Computed values

Task: estimate the SevenNet-0 (machine-learned potential) result for SrMgFeH$_{6}$ (F$\bar{4}$3m) (remark: without LO-TO splitting).
Answer: highest-frequency Γ mode without LO–TO splitting 1930 1/cm

Q: What does EAM (force field) give for MgCu$_{2}$ (Fd$\bar{3}$m) (at 20 gigapascals) (remark: without LO-TO splitting)?
A: The highest-frequency Γ mode without LO–TO splitting is 376 1/cm.

Q: What does PET-OMat-S+D3(BJ) (machine-learned potential) give for Na$_{2}$CoGaO$_{4}$ (C2/m) (uniaxial strain ∥ [010]: +2.4%, transverse dimensions constant) (remark: without LO-TO splitting)?
A: The highest-frequency Γ mode without LO–TO splitting is 549 1/cm.

Q: What does MACE-MPA-0 (machine-learned potential) give for Pb$_{2}$CuCdO$_{4}$ (P4/mmm) (remark: without LO-TO splitting)?
A: The highest-frequency Γ mode without LO–TO splitting is 591 1/cm.

Q: What does PBE+D3(BJ) give for β-InSe ((0001)-plane biaxial strain: +1.6%) (remark: without LO-TO splitting)?
A: The highest-frequency Γ mode without LO–TO splitting is 217 1/cm.
Experimentally, unstrained InSe (P63/mmc) has a highest zone-centre phonon of 227 cm⁻¹ (micro-Raman at room temperature).

Task: estimate the GGA-PBEsol result for HfZrSe$_{4}$ (I$\bar{4}$m2) (uniaxial strain ε = -1.5% along [001]) (remark: without LO-TO splitting).
Answer: highest-frequency Γ mode without LO–TO splitting 210 1/cm

Task: estimate the GGA-PBE result for KYF4 (R-3m) (remark: without LO-TO splitting).
Answer: highest-frequency Γ mode without LO–TO splitting 434 1/cm

Q: What does MACE-MPA-0 (machine-learned potential) give for Ta$_{4}$NbMoC$_{2}$N$_{4}$ (P3m1) (remark: without LO-TO splitting)?
A: The highest-frequency Γ mode without LO–TO splitting is 508 1/cm.

Q: What does MACE-MPA-0 (machine-learned potential) give for IrNi$_{3}$Ge$_{2}$Si$_{2}$ (Pm) (remark: without LO-TO splitting)?
A: The highest-frequency Γ mode without LO–TO splitting is 381 1/cm.

Task: estimate the r2SCAN+D3(BJ)-ATM result for KF (Fm$\bar{3}$m) (uniaxial strain ε = -1% along [001]) (remark: without LO-TO splitting).
Answer: highest-frequency Γ mode without LO–TO splitting 217 1/cm
When unstrained KF (Fm-3m) is measured, the highest zone-centre phonon is 185.8 cm⁻¹.

Task: estimate the r²SCAN result for YAlN$_{2}$ (P4/mmm) (remark: without LO-TO splitting).
Answer: highest-frequency Γ mode without LO–TO splitting 628 1/cm

Task: estimate the SevenNet-0 (machine-learned potential) result for Mg$_{3}$P$_{2}$ (Pn$\bar{3}$m) (remark: without LO-TO splitting).
Answer: highest-frequency Γ mode without LO–TO splitting 323 1/cm

Q: What does GGA-PBEsol give for K$_{2}$ZnC$_{2}$O$_{6}$ (R$\bar{3}$m) (remark: without LO-TO splitting)?
A: The highest-frequency Γ mode without LO–TO splitting is 1401 1/cm.

Task: estimate the GGA-PBE result for InGaSb$_{2}$ (P3m1) (at 1.5 gigapascals) (remark: without LO-TO splitting).
Answer: highest-frequency Γ mode without LO–TO splitting 222 1/cm

Q: What does Stillinger-Weber (force field) give for HgZnSe$_{2}$ (P3m1) (uniaxial strain ε = -2% along [0001]) (remark: without LO-TO splitting)?
A: The highest-frequency Γ mode without LO–TO splitting is 320 1/cm.

Task: estimate the PBE+D3(BJ) result for zinc blende GaP (strained +3% in shear between [110] and [001]) (remark: without LO-TO splitting).
Answer: highest-frequency Γ mode without LO–TO splitting 366 1/cm
Experimentally, unstrained GaP (F-43m) has a highest zone-centre phonon of 366 cm⁻¹ (300 K, infrared reflectivity).